First-principles data

PET-MAD-S 1.6 (machine-learned potential) gives HfSe8SnW2 (C2/m) (remark: without LO-TO splitting) a maximum zone-center phonon frequency (no LO-TO splitting) of 251 cm-1.

MACE-MPA-0 (machine-learned potential) gives TaNbC2 (P-6m2) a polycrystalline shear modulus in the Voigt-Reuss-Hill approximation of 77.40 GPa, an E_VRH of 212.9 GPa, a C11 of 392.4 GPa, a C12 of 328.2 GPa, a C13 of 146.2 GPa and a C33 of 537.0 GPa.

DFT-PBEsol predicts that AlO3Sc (R32) (under biaxial strain of -0.75% in the (11-20) plane) (remark: doubtful) has a directionally averaged hole effective mass (harmonic mean) of 1.785 m0.

r2SCAN+rVV10 predicts that Ge2Te5Y2 (P-3m1) (P-3m1 ordering, 43% unlike pairs) (remark: doubtful: it includes the strain energy of another functional's geometry) has an E_form of -0.85 eV per atom.

DFT-PBE gives Co7Cr6Ga16 (Fm-3m) a largest local magnetic moment (spin contribution) of 2.580 μ_B.

MS2 gives Si4TaTi (F222) (under biaxial strain of +2% in the (010) plane) a density of states N(E) averaged over approximately EF ± 0.2 eV of 0.265 states/eV per atom.

GFN1-xTB (tight binding) gives wurtzite InP a lowest zone-center optical phonon frequency (negative if imaginary) of 46.33 cm-1.

PBE+D3(BJ) gives BiC2Ta (P3m1) a density of states N(E) averaged over approximately EF ± 0.2 eV of 0.368 states/eV per atom.

r2SCAN+D3(BJ) gives MgZnSe2 (P3m1) an E_form of -1.13 eV per atom.

LDA (VWN) predicts that Ca2N2Zn (I4/mmm) (under biaxial strain of +2.4% in the (001) plane) has a directionally averaged hole effective mass (harmonic mean) of 0.716 m0.

DFT-PBEsol gives GeO8Si2Sn (Pm) ((001) biaxial strain, ε∥ = +1.5%, ε⊥ = 0) a directionally averaged hole effective mass (harmonic mean) of 1.379 m0, an E_strain of 7.305 meV/atom and a direction-averaged in-plane stress σip (positive for tension) of 8.213 GPa.

DFT-PBE gives AlGa2N2Sb (Cm) an E_form of -0.30 eV per atom.

DFT-PBEsol gives Si4TaTi2Zr (Pm) a density of 6.492 g/cc, a ⟨dNN⟩ of 2.503 Å, a lattice parameter a of 5.063 Å, a unit cell dimension b of 3.681 Å, a c of 6.592 Å and an angle between the a and c axes of the conventional cell of 90.63 °.

mBJ predicts that ordered CdS0.6Se0.4 (R3m) has an electron band mass of 0.21 m0.

DFT-PBE gives C5Nb4Ti4 (Cm) (under biaxial strain of +3.6% in the (001) plane) a computed electronic band gap of 0.00 eV.

SCAN predicts that PbTiO2S (P4/mmm) has a computed direct band gap of 0.458 eV.

SevenNet-0 (machine-learned potential) predicts that Be4CdS5 (I-4m2) has a mean atomic volume of 16.4 Å³/atom.

DFT-PBEsol predicts that O6Pb2SnTi (P4mm) has a directionally averaged hole effective mass (harmonic mean) of 0.617 m0.

DFT-PBEsol gives Ge4SeSnTe4 (R3m) (-0.75% axial strain in the [0001] direction) a mean atomic volume of 26.2 Å³/atom.

PET-OMAD-S (machine-learned potential) predicts that RuVO4 (P21/c) (+2% biaxial strain in the (001) plane) has a mean atomic volume of 9.3 Å³/atom.

DFT (LDA) predicts that Na4SrS2F2 (P4/mmm) has a computed direct band gap of 1.577 eV.

DFT-PBE gives AlAs2B (P-4m2) a mean atomic volume of 18.8 Å³/atom.

MACE-MPA-0 (machine-learned potential) predicts that ordered Hf0.5Ti0.5O2 (Pmn2_1) has a mean atomic volume of 19.2 Å³/atom.

DFT-PBEsol predicts that BrCsGeI2 (Pmmm) (-2% axial strain in the [100] direction) has a directionally averaged hole effective mass (harmonic mean) of 0.290 m0, an E_strain of 1.347 meV/atom and a uniaxial stress (tension positive) of -0.569 GPa.

DFT-PBE gives FeO6RuSb2 (Pmm2) (remark: doubtful) a density of states N(E) averaged over approximately EF ± 0.2 eV of 0.399 states/eV per atom, a spin polarisation in the vicinity of the Fermi level of -32.45 % and a largest local magnetic moment (spin contribution) of 3.478 μ_B.

HSE06@PBE gives InAl3Sb4 (Amm2) (+2% uniaxial strain along [001], other dimensions held) a computed electronic band gap of 1.17 eV.

DFT-PBEsol predicts that Al2C4Nb3Ti3 (P3m1) (+2% strain along [11-20], no Poisson relaxation) has a ⟨dNN⟩ of 2.254 Å, a minimum first-shell distance around C of 2.067 Å and a d_max from C to its first coordination shell of 2.218 Å.

DFT-r2SCAN gives PbSn4S2Te3 (I4mm) a computed electronic band gap of 0.21 eV.

HSE03 gives GeO3Zr (Amm2) (at 1.5 gigapascals) a computed direct band gap of 3.864 eV.

DFT-PBEsol gives O2Ti(B) (+2.4% axial strain in the [001] direction) a computed direct band gap of 2.900 eV. When unstrained TiO2 (anatase, I41/amd) is measured, the smallest direct gap is 3.5 eV.

DFT-PBEsol gives Hf3InN4 (Pm-3m) a lowest zone-center optical phonon frequency (negative if imaginary) of 122.7 cm-1.

MACE-MPA-0 (machine-learned potential) gives LiF (Fm-3m) (at 20 GPa) a mean atomic volume of 7.0 Å³/atom. In the lab, LiF (Fm-3m) at ambient pressure shows a volume of 8.17 Å³/atom (diffraction).